## Se4 Te4 W1 Zr3 [P3m1]
r2SCAN+rVV10 results
volume: 26.8 Å³ per atom

## Mo1 Pt2 W1 [Pmm2]
r2SCAN meta-GGA results
volume: 15.2 Å³ per atom

## Ti5Cu [P4/mmm]
r2SCAN meta-GGA results
volume: 16.3 Å³ per atom

## Bi1 Na1 Se2 [R-3m]
DFT (PBEsol) results
volume: 26.4 Å³ per atom

## thortveitite (scandium pyrosilicate) [C2/m], biaxial ε∥ = +1.5%, (100) plane
r2SCAN+D3(BJ)-ATM results
volume: 11.6 Å³ per atom
experimental value: unstrained Sc2Si2O7 (C2/m): volume 11.47 Å³/atom (diffraction)

## Al1 Br1 Cl5 Rb1 [P1]
vdW-DF3-opt1 results
volume: 30.7 Å³ per atom

## Ba2 Br1 P1 [R-3m]
DFT (PBEsol) results
volume: 36.2 Å³ per atom

## La1 Mn2 Si2 [I4/mmm]
TM results
volume: 16.7 Å³ per atom
experimental value: volume 17.96 Å³/atom (diffraction)

## Cd1 Se4 Te1 Zn4 [Imm2], pressure: 2 GPa
r2SCAN+rVV10 results
volume: 23.9 Å³ per atom

## Ag1 Lu1 S1 Se1 [R-3m]
MACE-MPA-0 (machine-learned potential) results
volume: 22.8 Å³ per atom

## LiRhSe2 [R-3m]
MS0 results
volume: 18.3 Å³ per atom

## Ag1 Al4 Ir2 Ni1 [Cmmm]
r2SCAN meta-GGA results
volume: 13.6 Å³ per atom

## Cs1 K1 S1 [P4_2/mmc]
r2SCAN meta-GGA results
volume: 40.4 Å³ per atom

## Cd1 Li2 S2 Si1 Te2 [Fmm2]
r2SCAN+D3(BJ) results
volume: 24.6 Å³ per atom

## Nb1 Rh3 [Pm-3m]
r2SCAN-L results
volume: 14.7 Å³ per atom
experimental value: volume 14.43 Å³/atom (diffraction)

## Mg1 Se2 Zn1 [P3m1], pressure: 1.5 GPa
r2SCAN meta-GGA results
volume: 23.9 Å³ per atom

## Ge1 La1 P1 Ru2 [I4mm], biaxial ε∥ = +1%, (001) plane
r2SCAN+D3(BJ)-ATM results
volume: 17.9 Å³ per atom

## Cd2 Cu1 Ga1 Te4 [I-42m]
SCAN+rVV10 results
volume: 30.4 Å³ per atom

## F1 Nd1 Te1 [Cmme]
SevenNet-0 (machine-learned potential) results
volume: 22.7 Å³ per atom

## antiperovskite Sr3SnO [Pm-3m]
HSE06 hybrid DFT results
volume: 27.3 Å³ per atom

## K2MgCdAs2 [P-4m2]
BEEF-vdW results
volume: 28.5 Å³ per atom

## NbRhSi [F-43m]
DFT (PBEsol) results
volume: 16.6 Å³ per atom
experimental value: NbRhSi (Pnma): volume 14.48 Å³/atom (diffraction)

## Ga1 In4 Mg1 O8 [R3m]
MACE-MPA-0 (machine-learned potential) results
volume: 13.2 Å³ per atom

## Al2 Nb1 Rh1 [P4/mmm]
HSE06 hybrid DFT results
volume: 14.8 Å³ per atom